Simulation summary

With HSE06+D3, we obtain for SbSe2 (space group No. 12) a calculated minimum vertical band gap of 1.426 eV. With HISS, we obtain for YSI (space group Pmmn) a calculated minimum vertical band gap of 4.079 eV. With optB88-vdW, we obtain for In5P3As2 (space group No. 5) (remark: doubtful: the gap is so narrow that the bands may be crossed or inverted) a calculated minimum vertical band gap of 0.070 eV. Experimentally, In5P3As2 (alloy, F-43m) has a band gap of 0.93 eV (film, 4 K, photoluminescence). With r²SCAN, we obtain for IrSnSe (space group No. 14) a calculated minimum vertical band gap of 1.023 eV. With HISS, we obtain for the (001) surface of ZrS2 (space group Fd-3m) (10.3 Å film) a calculated minimum vertical band gap of 1.926 eV. With PBEsol, we obtain for Cd3S2Te (space group No. 44) a calculated minimum vertical band gap of 0.473 eV. Calculations on the (110) face of MgHgSe2 (space group No. 122) (10.6 Å film) with r²SCAN yield a calculated minimum vertical band gap of 1.778 eV. With HSEsol, we obtain for the (001) surface of CsHg2GaTe4 (space group I222) (14.1 Å film) a calculated minimum vertical band gap of 2.187 eV. Calculations on the (100) face of Al2O3 (space group No. 36) (14.6 Å film) with HSE06 yield a calculated minimum vertical band gap of 3.631 eV. Experiment gives bulk Al2O3 (sapphire, R-3c) a band gap of 9.25 eV. With HSE06, we obtain for Mo3S2SeTe3 (space group Cm) a calculated minimum vertical band gap of 1.702 eV. Calculations on the (10-10) face of MgSc2SnO6 (space group No. 164) (11.6 Å film) with r2SCAN+D3(BJ)-ATM yield a calculated minimum vertical band gap of 1.914 eV. Calculations on the (11-20) face of LaNiSb (space group No. 194) (8.7 Å film) with WC (remark: doubtful: the gap is so narrow that the bands may be crossed or inverted) yield a calculated minimum vertical band gap of 0.201 eV. With HSE12s, we obtain for a (010) film of CaO3 (about 9 Å thick) a calculated minimum vertical band gap of 5.267 eV. Calculations on the (010) surface of BaCuBiSe3 (space group P21/m) (8.3 Å film) with HSE06 yield a calculated minimum vertical band gap of 1.864 eV. Calculations on the (110) surface of SiN2 (space group Pa-3) (7.9 Å film) with HSE06 yield a calculated minimum vertical band gap of 1.966 eV. Calculations on the (11-20) face of BaSnO3 (space group No. 148) (8.5 Å film) with HSE12 yield a calculated minimum vertical band gap of 4.403 eV. Experimentally, bulk BaSnO3 (cubic perovskite, Pm-3m) has a smallest direct gap of 3.57 eV (single crystal, 300 K, STEM-EELS). Calculations on the (11-20) face of Ba4SSe3 (space group No. 166) (4.6 Å film) with SOGGA yield a calculated minimum vertical band gap of 2.554 eV. With HSE06, we obtain for the (100) face of SrCaTi2O6 (space group No. 121) (10.8 Å film) a calculated minimum vertical band gap of 4.081 eV. With HSE06, we obtain for a (10-10) film of MgCd3Zn2S6 (about 12 Å thick ({11-20} on the underlying hexagonal axes), with Se for the outermost S) a calculated minimum vertical band gap of 3.204 eV. Calculations on Ga4AlP4Sb (space group No. 8) with HISS+SOC yield a calculated minimum vertical band gap of 1.747 eV. With HSE06, we obtain for ScTaO4 (space group No. 31) a calculated minimum vertical band gap of 5.923 eV. With PBEsol, we obtain for TiGa2F8 (space group No. 12) a calculated minimum vertical band gap of 2.148 eV. Calculations on the (11-20) face of CdZn2Se2Te (space group No. 156) (6.3 Å film) with HSE06 yield a calculated minimum vertical band gap of 2.563 eV. Calculations on the (11-20) face of InAl3As4 (space group No. 156) (6.1 Å film) with N12-SX yield a calculated minimum vertical band gap of 1.621 eV.